Simulation summary

* cubic NbRuCu4 intermetallic [F-43m]: WC electronic DOS in a window of about ±0.2 eV centered on the Fermi energy 0.607 states/eV per atom
* Ti3Cu4 [I4/mmm], -1% uniaxial strain along [001]: r2SCAN electronic DOS in a window of about ±0.2 eV centered on the Fermi energy 0.396 states/eV per atom, near-E_F spin polarization -6.21 %, maximum spin magnetic moment on a single atom 0.375 μB, E_strained − E_unstrained 0.584 meV per atom, uniaxial tensile stress (negative in compression) -1.547 GPa [experiment: unstrained Ti3Cu4 (I4/mmm): ordered moment = 0.17 μB (single crystal, for Ti, 5 K, single-crystal neutron diffraction)]
* cubic zirconium monosilicide [Fm-3m]: WC electronic DOS in a window of about ±0.2 eV centered on the Fermi energy 0.255 states/eV per atom, mean Fermi speed 4.379 10⁵ m/s
* tetragonal YInSc2Te2 (yttrium indium scandium telluride) [P4mm], +1.6% biaxial strain parallel to (001): PBEsol electronic DOS in a window of about ±0.2 eV centered on the Fermi energy 0.944 states/eV per atom, E_strained − E_unstrained 2.663 meV per atom, average of the two in-plane principal stresses (tension taken as positive) 1.232 GPa
* trigonal Ti2Hf2CN3 [P3m1]: SG4 electronic DOS in a window of about ±0.2 eV centered on the Fermi energy 0.315 states/eV per atom
* orthorhombic MgAuAl intermetallic [Cmcm]: r2SCAN+D3(BJ) electronic DOS in a window of about ±0.2 eV centered on the Fermi energy 0.272 states/eV per atom
* orthorhombic AuSn intermetallic [Fddd]: MS1 electronic DOS in a window of about ±0.2 eV centered on the Fermi energy 0.471 states/eV per atom, energy relative to the P63/mmc phase 69.31 meV per atom
* orthorhombic Ni2LaPN [Cmcm]: optPBE-vdW electronic DOS in a window of about ±0.2 eV centered on the Fermi energy 0.695 states/eV per atom
* tetragonal Sc2S (scandium sulfide) [P4/nmm], +1.5% biaxial strain parallel to (100): PBEsol electronic DOS in a window of about ±0.2 eV centered on the Fermi energy 0.880 states/eV per atom, E_strained − E_unstrained 3.358 meV per atom, average of the two in-plane principal stresses (tension taken as positive) 1.685 GPa
* hexagonal PtTe (platinum telluride) [P63/mmc]: LDA electronic DOS in a window of about ±0.2 eV centered on the Fermi energy 0.550 states/eV per atom, mean Fermi speed 6.573 10⁵ m/s
* φ-In2Ag: HISS electronic DOS in a window of about ±0.2 eV centered on the Fermi energy 0.306 states/eV per atom
* trigonal Pt3Ag2Cu intermetallic [P-3m1], +2% [11-20] uniaxial strain: HSE06 electronic DOS in a window of about ±0.2 eV centered on the Fermi energy 0.315 states/eV per atom, E_strained − E_unstrained 3.873 meV per atom, uniaxial tensile stress (negative in compression) 4.192 GPa
* V4CN [P-3m1], on the lattice of Ta4CN: r2SCAN+SOC electronic DOS in a window of about ±0.2 eV centered on the Fermi energy 0.784 states/eV per atom
* tetragonal LaLu2Cu intermetallic [P4mm]: WC electronic DOS in a window of about ±0.2 eV centered on the Fermi energy 1.357 states/eV per atom, mean Fermi speed 2.715 10⁵ m/s
* rock-salt hafnium nitride, +1.6% axial strain along [111] at fixed cross-section: optB88-vdW electronic DOS in a window of about ±0.2 eV centered on the Fermi energy 0.313 states/eV per atom, mean Fermi speed 10.44 10⁵ m/s, E_strained − E_unstrained 3.865 meV per atom, uniaxial tensile stress (negative in compression) 6.593 GPa
* Heusler AlCo2Ta, -2.25% axial strain along [110] at fixed cross-section: PBEsol+SOC electronic DOS in a window of about ±0.2 eV centered on the Fermi energy 0.512 states/eV per atom, maximum spin magnetic moment on a single atom 0.938 μB, maximum on-site orbital magnetic moment (absolute value) 0.052 μB [experiment: unstrained AlCo2Ta (Fm-3m): ordered moment = 0.75 μB (for Co)]